Calculated properties

Within r2SCAN, AtBaNaO6Sr (space group F-43m) is found to have an electron effective mass m* of 0.47 m_e.

LiGe2 (space group R-3m) was studied in PET-OMat-S (machine-learned potential), where its stiffness matrix element C44 equals 15.56 GPa, its polycrystalline Poisson's ratio ν (Hill average) equals 0.178, its longitudinal wave velocity of the polycrystalline aggregate equals 3.804 km/s, its polycrystalline transverse sound velocity equals 2.381 km/s and its Debye temperature Θ_D from the average sound velocity equals 287.9 K.

Within PBEsol, CrMoPt6 (space group P4/mmm) is found to have a DOS within ~0.2 eV of E_F of 0.909 states/eV per atom, a spin polarization near the Fermi level of 45.77 % and a largest on-site spin moment of 3.115 μ_B.

ScHf3C2Te2 (space group P-6m2) was studied in rMS-RPBEl, where its DOS within ~0.4 eV of E_F equals 0.317 states/eV per atom.

Measurements on unstrained Cs2O (R-3m) find a volume of 33.10 Å³/atom (diffraction). anti-CdCl2-type Cs2O (space group R-3m) (+1.5% biaxial strain in the (0001) plane) was studied in r2SCAN+D3(BJ), where its average volume per atom equals 33.3 Å³/atom.

Within PBEsol, Cr3V2 (space group I4/mmm) is found to have a DOS within ~0.2 eV of E_F of 0.636 states/eV per atom.

Within r2SCAN, Co6FeW (space group P4/mmm) (remark: not the ground state; doubtful) is found to have an average volume per atom of 11.1 Å³/atom.

Within HSE06, BiInS3Se2Sn2 (space group Cm) is found to have a photon energy at which the absorption coefficient reaches 10 μm⁻¹ of 1.032 eV, a reflectance at 589 nm of 51.12 %, a refractive index at 589 nm of 4.447, an absorption index k at 589 nm of 2.593, a refractive index at 193 nm of 1.173 and an absorption index k at 193 nm of 1.784.

NiPW (space group P-62m) (uniaxial [0001] strain of -1.2%) was studied in rSCAN, where its DOS within ~0.2 eV of E_F equals 0.669 states/eV per atom.

In experiments on unstrained As (rhombohedral, R-3m), the density is 5780 kg/m³. In experiments on unstrained As (α (A7), R-3m), a = 3.76, c = 10.55 Å (hexagonal axes). Within r2SCAN+D3(BJ), gray As (uniaxial [1-100] strain of +2%) is found to have a lattice parameter a of 3.807 angstrom, a unit cell dimension c of 10.52 angstrom, a crystallographic density D_x of 5.731 g/cm^3, a mean NN distance of 2.509 angstrom, a shortest bond length from As to its first coordination sphere of 2.509 angstrom and a maximum first-shell bond length around arsenic of 2.546 angstrom.

When NbI5 (phase not stated) at ambient pressure is measured, the band gap is 1.0 eV. NbI5 (space group P-1) (at 6 GPa) was studied in HSE12, where its computed energy gap equals 0.94 eV.

Within SCAN+rVV10, Ca4CuO5 (space group I4/m) is found to have a magnetic moment of 0.10 μB/atom.

HfS5TeZr2 (space group P1) (ε_biax = -1% in the (001) plane) was studied in rev-vdW-DF2 (remark: doubtful), where its electron effective mass m* equals 0.49 m_e.

Ni2PtTi (space group P4/mmm) (under biaxial strain of +3% in the (001) plane, other dimensions fixed) was studied in r2SCAN, where its average Fermi velocity equals 1.957 10⁵ m/s, its strain energy equals 33.05 meV/atom and its mean in-plane stress (negative in compression) equals 13.28 GPa.

ordered Mg0.25Zn0.75Co (space group P4/mmm) was studied in LDA (VWN), where its magnetic moment equals 0.61 μB/atom.

When unstrained Fe3Ge (P63/mmc) is measured, the volume is 12.21 Å³/atom (diffraction). Within PET-OMat-S (machine-learned potential), D019 Fe3Ge (space group P63/mmc) (+2.4% uniaxial strain along [0001]) is found to have an average volume per atom of 12.1 Å³/atom.